DFT results

r²SCAN gives IrMo2O6 (P-3m1) (at 7.5 GPa) (remark: not the ground state) a V/N of 9.7 Å³ per atom.

SCAN+rVV10 gives CrTlO2Cl2 (Pmm2) (spins ferromagnetic) a V/N of 18.2 Å³ per atom.

r²SCAN gives TaNi2LuO6 (R3) a V/N of 11.2 Å³ per atom.

PET-OMAD-S+D3(BJ) (machine-learned potential) predicts that Li8ZrSnO8 (Amm2) has a V/N of 10.0 Å³ per atom.

Experiment gives Bi2Se3 (R-3m) a volume of 28.38 Å³/atom (diffraction). HSE06+D3(BJ) gives Bi2Se3 (P-3m1) a V/N of 27.9 Å³ per atom.

MACE-MPA-0 (machine-learned potential) gives Sc3CuO (Cmcm) (at 4.5 GPa) a V/N of 15.5 Å³ per atom.

HSE06 predicts that AuSbO2 (R-3m) (-1% biaxial strain in the (0001) plane) has a V/N of 17.0 Å³ per atom.

N12 predicts that Al2GaB2As5 (R3m) has a V/N of 18.7 Å³ per atom.

r²SCAN gives MoFeGaC (P-3m1) a V/N of 11.9 Å³ per atom.

HSE06 predicts that CuCoNb2 (I4/mmm) (-1.5% uniaxial strain along [110]) has a V/N of 14.3 Å³ per atom.

PBEsol gives Ag2Au5Mg (I4/mmm) (-0.75% biaxial strain in the (100) plane) a V/N of 16.7 Å³ per atom.

r²SCAN gives Zn2Ir2NbTiMg2 (P-4m2) a V/N of 15.4 Å³ per atom.

HSE06 predicts that orthorhombic perovskite MoSrO3 (Imma) (+1.5% uniaxial strain along [001]) (remark: doubtful) has a V/N of 12.4 Å³ per atom.

Measurements on Ba2MnO3 (Cc) at ambient pressure find a volume of 17.88 Å³/atom (diffraction). PBEsol predicts that Ba2MnO3 (P-3m1) (at 4 GPa) has a V/N of 16.3 Å³ per atom.

HSE06+D3 gives Cu2TeI6 (R-3) a V/N of 37.3 Å³ per atom.

r²SCAN predicts that In4SiS3 (P2/c) has a V/N of 22.1 Å³ per atom.

PBEsol gives Pd2La2O7 (Fd-3m) a V/N of 12.9 Å³ per atom.

PBEsol gives Ru3Zr3Si2Ge (P-6) a V/N of 15.8 Å³ per atom.

WC predicts that FePdCl4 (I-4) (spins parallel) has a V/N of 25.0 Å³ per atom.

PBEsol predicts that Zn3MgSTe3 (Amm2) (-2% uniaxial strain along [100]) has a V/N of 26.5 Å³ per atom.

r²SCAN gives FeSiAl (I4mm) a V/N of 12.1 Å³ per atom.

In the lab, unstrained C12H8O4S4 (C2221) shows a volume of 11.22 Å³/atom (293 K, diffraction). SevenNet-l3i5+D3(BJ) (machine-learned potential) gives C12H8O4S4 (C2221) (-2.4% biaxial strain in the (001) plane) a V/N of 10.3 Å³ per atom.

rev-vdW-DF2 gives Ga3In5Te4Se4 (P3m1) (-0.5% biaxial strain in the (0001) plane) a V/N of 30.8 Å³ per atom.

rigid-ion Morse (force field) predicts that Sn3Sr4O10 (I4/mmm) has a V/N of 14.1 Å³ per atom.